Calculated properties

According to HSE06, CaAg2F8 (I422) has a calculated smallest direct gap of 3.53 eV.
According to HSE06, CuMn2Ge2O10H4 (P21/c, #14) has a calculated bandgap of 3.2 eV.
At the HSEsol level, AgSi2BP4 (I-4) shows a mean atomic volume of 17 Å³ per atom.
At the PBEsol, harmonic level, LaRbS2 (R-3m, #166) shows a minimum PBEsol ω_opt at Γ (< 0 if imaginary) of 68 1/cm, an ω_max(Γ) (PBEsol, no NAC) of 238 1/cm, a minimum phonon wavenumber over wave vectors that double the unit cell (DFT-PBEsol, negative when imaginary) of 39 1/cm, a PBEsol frequency of the most unstable phonon mode (negative, or 0 if no mode is unstable) of 0 1/cm, a maximum phonon frequency (PBEsol) of 279 1/cm and an average phonon wavenumber in GGA-PBEsol of 142 1/cm.
According to r2SCAN+U fit to orders, Monte Carlo, Mn2BaO3 (Immm, #71) has an antiferromagnetic ordering temperature T_N by total-energy mapping of 132 K. Measurements on it find a Néel temperature of 184 K (from the heat capacity, on a single crystal).
At the PBE level, MgK2H4 (I4/mmm, #139) shows an enthalpy of formation of -0.3 eV/atom.
At the r2SCAN level, Li9Ge2B (P6/mmm, #191) shows an enthalpy of formation of -0.1 eV/atom.
According to r2SCAN, Os2Re3W4Hf (P4/mmm, #123) has an enthalpy of formation of 0.0 eV/atom.